Computed values

Formula, Space group, System, measured, Method, Result
monoclinic SrBaP2O6, "Cm, no. 8", -, -, r²SCAN, density 4.082 g/cm³; mean distance to the nearest neighbour 1.760 Å; lattice constant a 10.13 Å; lattice constant b 5.275 Å; lattice constant c 6.759 Å; β of the conventional cell 120.4 °
monoclinic Ga4In2AsPSb4, "Cm, no. 8", -, -, r²SCAN, density 5.355 g/cm³; mean distance to the nearest neighbour 2.601 Å; lattice constant a 22.52 Å; lattice constant b 4.308 Å; lattice constant c 7.462 Å; β of the conventional cell 109.3 °
KO3Br, P21/m, -, KO3Br (R3m): density 3.27 g/cm³, PBEsol, density 3.016 g/cm³; mean distance to the nearest neighbour 1.895 Å; lattice constant a 4.450 Å; lattice constant b 6.025 Å; lattice constant c 7.201 Å; β of the conventional cell 107.8 °
triclinic AuAg3Sb4Te4, "P-1, no. 2", "50% unlike-species pairs, P-1 ordering", -, PBEsol, density 7.928 g/cm³; mean distance to the nearest neighbour 2.783 Å; lattice constant a 8.718 Å; lattice constant b 8.734 Å; lattice constant c 10.43 Å
Ni6N, P-31m, -, -, PBEsol, density 8.786 g/cm³; mean distance to the nearest neighbour 1.832 Å; lattice constant a 4.371 Å; lattice constant c 4.183 Å; mean distance from the Ni site to its first shell of neighbours 1.832 Å
Au2AsSe, R-3m, -, -, r²SCAN, density 11.47 g/cm³; mean distance to the nearest neighbour 2.689 Å; lattice constant a 3.809 Å; lattice constant c 18.94 Å; mean distance from the As site to its 6 nearest neighbours 2.671 Å
rhombohedral CrV2TiN4, "R3m, no. 160", -, -, PBEsol, density 6.190 g/cm³; mean distance to the nearest neighbour 2.040 Å; lattice constant a 2.926 Å; lattice constant c 27.97 Å; mean distance from the V site to its 6 nearest neighbours 2.050 Å
Cr3Si-type PtV3, -, (001)-plane biaxial strain: +1%, -, r²SCAN, density 10.38 g/cm³; mean distance to the nearest neighbour 2.465 Å; shortest distance from Pt to its first shell of neighbours 2.671 Å; longest distance from Pt to its first shell of neighbours 2.701 Å; strain normal to the (001) plane -0.619 %
Ag4MnNiGe2S8, Amm2, -, -, PBEsol, density 4.818 g/cm³; mean distance to the nearest neighbour 2.296 Å; lattice constant a 7.581 Å; lattice constant b 7.564 Å; lattice constant c 11.38 Å; mean distance from the Ag site to its 4 nearest neighbours 2.478 Å
trigonal Ga3In5S8, "P3m1, no. 156", -, -, r2SCAN+D3(BJ), density 4.402 g/cm³; mean distance to the nearest neighbour 2.452 Å; lattice constant a 3.754 Å; lattice constant c 32.14 Å; mean distance from the S site to its 3 nearest neighbours 2.452 Å
tetragonal CuSrSe2, "P4/mmm, no. 123", -, -, r²SCAN, density 5.110 g/cm³; mean distance to the nearest neighbour 2.643 Å; lattice constant a 4.900 Å; lattice constant c 4.183 Å; mean distance from the Se site to its 2 nearest neighbours 2.450 Å
C10H6Te2, P-1, at 0.5 GPa, -, HSE06+D3, density 2.803 g/cm³; mean distance to the nearest neighbour 1.260 Å; mean distance from the Te site to its 2 nearest neighbours 2.072 Å
orthorhombic Mo2Ti3HfGe4, "Amm2, no. 38", -, -, r²SCAN, density 8.320 g/cm³; mean distance to the nearest neighbour 2.551 Å; lattice constant a 3.603 Å; lattice constant b 9.374 Å; lattice constant c 9.509 Å; mean distance from the Ti site to its 6 nearest neighbours 2.660 Å
ScBi3Sb2S9, P3m1, -, -, HSE06+D3, density 5.349 g/cm³; mean distance to the nearest neighbour 2.690 Å; lattice constant a 3.909 Å; lattice constant c 28.24 Å; mean distance from the S site to its first shell of neighbours 2.774 Å
tetragonal Al2InVCa2S8, "P-42m, no. 111", -, -, HSE06, density 2.854 g/cm³; mean distance to the nearest neighbour 2.384 Å; lattice constant a 7.233 Å; lattice constant c 6.187 Å; mean distance from the Ca site to its 8 nearest neighbours 3.042 Å
rhombohedral Ba2KO6I, "R-3, no. 148", +1.6% [11-20] uniaxial strain, -, HSE06, density 5.424 g/cm³; mean distance to the nearest neighbour 2.109 Å
rhombohedral Hg3Be4S6Se, "R3m, no. 160", -, -, r²SCAN, density 5.569 g/cm³; mean distance to the nearest neighbour 2.205 Å; lattice constant a 3.740 Å; lattice constant c 67.14 Å; mean distance from the Be site to its 4 nearest neighbours 2.210 Å
HfMnO4, P21/c, -, -, r²SCAN, density 7.646 g/cm³; mean distance to the nearest neighbour 1.921 Å; lattice constant a 5.483 Å; lattice constant b 4.642 Å; lattice constant c 5.488 Å; β of the conventional cell 112.4 °
monoclinic Al7NiCu2Ru4, "C2/m, no. 12", -, -, PBEsol, density 7.184 g/cm³; mean distance to the nearest neighbour 2.510 Å; lattice constant a 12.93 Å; lattice constant b 4.097 Å; lattice constant c 8.737 Å; β of the conventional cell 128.9 °
Ti3VWN5, R3m, -, -, PBEsol, density 8.058 g/cm³; mean distance to the nearest neighbour 2.084 Å; lattice constant a 2.944 Å; lattice constant c 36.93 Å; mean distance from the W site to its 6 nearest neighbours 2.162 Å
Mo3Al2C, P4132, -1.5% biaxial strain in the (110) plane, -, r²SCAN, density 7.414 g/cm³; mean distance to the nearest neighbour 2.266 Å; shortest distance from Mo to its first shell of neighbours 2.124 Å; longest distance from Mo to its first shell of neighbours 2.163 Å; strain normal to the (110) plane 1.339 %
monoclinic GaAl2Se3, "C2/m, no. 12", -, -, HSE06+D3, density 3.908 g/cm³; mean distance to the nearest neighbour 2.439 Å; lattice constant a 17.05 Å; lattice constant b 3.751 Å; lattice constant c 9.989 Å; β of the conventional cell 106.4 °
monoclinic C10O10Re2, "C2/c, no. 15", -, "b = 7.119 Å (X-ray diffraction, on the paper's own axes)", r2SCAN+rVV10, density 3.198 g/cm³; mean distance to the nearest neighbour 1.216 Å; lattice constant a 17.32 Å; lattice constant b 6.791 Å; lattice constant c 14.16 Å; β of the conventional cell 125.6 °
monoclinic VZrSe4, "P2/m, no. 10", -, -, r2SCAN+rVV10, density 5.518 g/cm³; mean distance to the nearest neighbour 2.569 Å; lattice constant a 6.088 Å; lattice constant b 3.614 Å; lattice constant c 6.266 Å; β of the conventional cell 90.13 °
rhombohedral In2Ta3S6, "R32, no. 155", -, -, PBEsol, density 7.135 g/cm³; mean distance to the nearest neighbour 2.560 Å; lattice constant a 5.734 Å; lattice constant c 23.66 Å; mean distance from the S site to its 3 nearest neighbours 2.463 Å
tetragonal CoNa5SeO2, "P4/mmm, no. 123", -, -, PBEsol, density 2.747 g/cm³; mean distance to the nearest neighbour 2.208 Å; lattice constant a 4.640 Å; lattice constant c 7.997 Å; mean distance from the Na site to its 2 nearest neighbours 2.318 Å
tetragonal HfCoCu2Se4, "I-42m, no. 121", -, -, r²SCAN, density 6.266 g/cm³; mean distance to the nearest neighbour 2.433 Å; lattice constant a 5.690 Å; lattice constant c 11.14 Å; mean distance from the Hf site to its 4 nearest neighbours 2.532 Å
C14H12F4At2N2, P21/c, -, -, HSE06+D3, density 2.822 g/cm³; mean distance to the nearest neighbour 1.274 Å; lattice constant a 11.36 Å; lattice constant b 5.550 Å; β of the conventional cell 108.1 °; mean distance from the At site to its first shell of neighbours 2.189 Å
Nb3Au, Pm-3n, +0.75% uniaxial strain along [001], -, r²SCAN, density 11.10 g/cm³; mean distance to the nearest neighbour 2.681 Å; shortest distance from Au to its first shell of neighbours 2.911 Å; longest distance from Au to its first shell of neighbours 2.929 Å; mean transverse strain -0.183 %
cubic IrSi2, "Fm-3m, no. 225", -, -, r²SCAN, density 8.997 g/cm³; mean distance to the nearest neighbour 2.460 Å; lattice constant a 5.681 Å; mean distance from the Ir site to its 8 nearest neighbours 2.460 Å
monoclinic Pd7Ti2, "C2/m, no. 12", -, -, PBEsol, density 10.13 g/cm³; mean distance to the nearest neighbour 2.536 Å; lattice constant a 4.814 Å; lattice constant b 9.184 Å; lattice constant c 6.677 Å; β of the conventional cell 111.0 °
rhombohedral calcium bromide (CaBr2), "R-3m, no. 166", -, CaBr2 (Pnnm): density 3.35 g/cm³ (298 K), r2SCAN+rVV10, density 3.425 g/cm³; mean distance to the nearest neighbour 2.899 Å; lattice constant a 4.235 Å; lattice constant c 37.44 Å; mean distance from the Ca site to its 6 nearest neighbours 2.900 Å